Simulation summary

At the WC level, Sr$_{2}$ScTaO$_{6}$ (Pmm2) shows a cell volume per atom of 13 Å³ per atom.
At the PBEsol level, ordered MgSe$_{0.25}$Te$_{0.75}$ (Cm) ((001)-plane biaxial strain: -1.5%) shows a cell volume per atom of 31 Å³ per atom.
At the PBEsol level, Cs$_{2}$NaLaCl$_{6}$ (P4/mmm) (at 8 GPa) shows a cell volume per atom of 26 Å³ per atom.
At the PBE+U level, RbNiSO$_{4}$ (P2$_{1}$) shows a cell volume per atom of 17 Å³ per atom.
According to LDA, WReTe$_{4}$ (P$\bar{6}$m2) (at 4 GPa) has a cell volume per atom of 22 Å³ per atom.
At the PBEsol level, Hf3ZrN4 (C2/c) shows a cell volume per atom of 11 Å³ per atom.
At the PET-MAD-S 1.6 (machine-learned potential) level, YScInN$_{3}$ (P3m1) shows a cell volume per atom of 13 Å³ per atom.
At the BLYP level, InGaZnO$_{4}$ (R3m) (uniaxial strain ε = -3.6% along [0001]) shows a cell volume per atom of 12 Å³ per atom.
At the PET-OMat-S+D3(BJ) (machine-learned potential) level, Ga$_{2}$AlBAs$_{4}$ (Pm) shows a cell volume per atom of 20 Å³ per atom.
When NaAlSi (P4/nmm) is measured, the volume is 21.03 Å³/atom (diffraction). At the PBE+D3(BJ) level, NaAlSi (P4/nmm) shows a cell volume per atom of 20 Å³ per atom.
At the PET-OMat-S (machine-learned potential) level, Fe$_{5}$Co$_{2}$ (Fmmm) shows a cell volume per atom of 11 Å³ per atom.
At the PBEsol+D3(BJ) level, Zn2InAl3O8 (Cm) (+1% uniaxial strain along [100]) shows a cell volume per atom of 10 Å³ per atom.